PbHgS2 (P3m1) | r²SCAN | volume per atom: 30.3 Å^3/atom
Ta5Ru (Cmmm, No. 65), +3% uniaxial deformation along [100] | r²SCAN | volume per atom: 17.3 Å^3/atom
AlBN2 (Pmn2_1, No. 31), -1.5% (001) biaxial strain | GGA-PBEsol | volume per atom: 7.8 Å^3/atom
Ti3Fe2Pd (P4/mmm, No. 123) | GAM | volume per atom: 13.9 Å^3/atom
magnesium pyrovanadate (C2/m, No. 12) | MS2 | volume per atom: 12.1 Å^3/atom [experimental value: Mg2V2O7 (P-1): volume 12.13 Å³/atom (diffraction)]
K2Au2SeS3 (Amm2, No. 38) | r²SCAN | volume per atom: 25.6 Å^3/atom
Ba4CoCuO6 (C2/m) | r²SCAN | volume per atom: 17.4 Å^3/atom
Be2SeTe (P-4m2, No. 115) | SCAN | volume per atom: 19.7 Å^3/atom
Ag2SiSe3 (P2_1/c, No. 14) | GGA-PBEsol | volume per atom: 23.3 Å^3/atom
Cs2SrCaCl6 (Fm-3m, No. 225) | PET-MAD-S 1.6+D3(BJ) (machine-learned potential) | volume per atom: 33.3 Å^3/atom
germanium(II) oxide (Imm2, No. 44), under 2 GPa pressure | r²SCAN+rVV10 | volume per atom: 17.4 Å^3/atom
HfNbSn (I4mm, No. 107) | r²SCAN+SOC | volume per atom: 20.3 Å^3/atom
GaNbO4 (I-4) | r²SCAN | volume per atom: 24.9 Å^3/atom [experimental value: GaNbO4 (C2): volume 12.59 Å³/atom (diffraction)]
Al5P3As2 (R3m, No. 160), -2.4% (0001) biaxial strain | PET-OMat-S (machine-learned potential) | volume per atom: 21.1 Å^3/atom
CsRbAl2S4 (C2, No. 5), -1% uniaxial deformation along [010] | r²SCAN | volume per atom: 29.9 Å^3/atom
Ga2Al2P3Sb (Amm2, No. 38) | r²SCAN | volume per atom: 22.4 Å^3/atom
Be4ZrTi (Immm, No. 71), +0.5% (001) biaxial strain | r²SCAN | volume per atom: 12.6 Å^3/atom
WV3N4 (Cmm2, No. 35) | HSE | volume per atom: 8.7 Å^3/atom
PtAu (R-3m) | HSE | volume per atom: 16.2 Å^3/atom
HfMo3S5Te3 (P3m1, No. 156) | rVV10 | volume per atom: 22.0 Å^3/atom
Si2GeS6 (Fdd2, No. 43) | GAM | volume per atom: 26.5 Å^3/atom
Ni2CuAl (P4/mmm, No. 123) | WC | volume per atom: 11.2 Å^3/atom
TaO2At (Cmcm, No. 63) | rVV10 | volume per atom: 20.4 Å^3/atom
BaCaGa4O8 (Imm2, No. 44), under 15 GPa pressure | PET-OMAD-S (machine-learned potential) | volume per atom: 12.2 Å^3/atom [experimental value: BaCaGa4O8 (Imm2) at ambient pressure: volume 14.01 Å³/atom (293 K, diffraction)]